AlAs₃Ga₂ (110) surface (Cmc2₁), 11.8 Å film / DFT-r2SCAN / ionization potential: 5.4 eV
Al₂AsP (112̄0) surface (R3m), 4.0 Å film / PBE+D3 / ionization potential: 5.7 eV
4H-CSi (101̄0) surface, 5.4 Å film, hydrogen-capped / HSE06@PBE / ionization potential: 5.7 eV
MoSeTe (P3̄m1), sheet, 2 layers / HSE06@PBE / ionization potential: 4.4 eV
AlInS₃ (Cm), sheet, 1 layer / PBE+D3(BJ) (remark: doubtful) / ionization potential: 6.5 eV
BiGeSbTe₄ (Cm), sheet, 1 layer / DFT (LDA) (remark: doubtful) / ionization potential: 5.4 eV
PtS₄Sn (P2/m), sheet, 2 layers / DFT-PBE / ionization potential: 6.1 eV
SnPb2SeTe2 (P-3m1), (10-10) surface, 15.4 Å film / DFT-PBEsol / ionization potential: 4.4 eV
Br₅I₃Mg₄, sulfur atom occupying an iodine lattice site (site 2 of 3) in a sheet, 11.1% S / DFT (LDA) / ionization potential: 6.6 eV
tetragonal rutile O₂Sn (100) surface, 4.8 Å film / HSE06@PBE / ionization potential: 9.4 eV [measured: O2Sn (P42/mnm): ionisation energy = 7.9 eV]
Ga₂SSe (R3m), sheet, 1 layer / r²SCAN+D3(BJ) (remark: doubtful) / ionization potential: 6.5 eV
zinc-blende SZn (110) surface (F4̄3m), 11.4 Å film / PBE0@PBE / ionization potential: 7.3 eV [measured: ionisation energy = 7.5 eV ((110) face, photoemission)]
CuNbO3 (R-3c), (11-20) surface, 5.1 Å film / DFT-PBEsol / ionization potential: 5.8 eV
CsCl-type BrRb (110) surface (Pm3̄m), 11.5 Å film / DFT-PBE / ionization potential: 5.0 eV
GeSi₂Sn (112̄0) surface (P3m1), 8.2 Å film, hydrogen-capped / DFT-r2SCAN / ionization potential: 4.8 eV
HfO₂ (100) surface (P4₂/nmc), 8.9 Å film / DFT-PBE / ionization potential: 5.3 eV
Hg₅SSe₂Te₂ (112̄0) surface (R3m), 8.8 Å film / DFT-PBEsol / ionization potential: 5.1 eV
alpha-SnS (Pnma), (010) surface, 6.0 Å film / DFT-HSE06 / ionization potential: 5.5 eV [measured: SnS (Pnma): ionisation energy = 4.71 eV (single crystal, 300 K, XPS)]
BiBrO, sheet / DFT-PBE / ionization potential: 7.5 eV
HgS₂SeZn₂ (100) surface (Imm2), 5.9 Å film / HSE06@PBE / ionization potential: 6.4 eV
Zn2SeTe (P3m1), (11-20) surface, 6.3 Å film / HSE06@PBE / ionization potential: 6.2 eV
Ge₂O₆Ti (001) surface (C2/c), 7.9 Å film / DFT-HSE06 (remark: doubtful: the result may have an error that comes from the set-up or the analysis) / ionization potential: 7.6 eV
LaNbO₈Si₂ (100) surface (I4̄m2), 6.9 Å film / DFT-PBEsol / ionization potential: 7.2 eV
AlGaP₂ (010) surface (Pmc2₁), 6.7 Å film / DFT-r2SCAN / ionization potential: 5.8 eV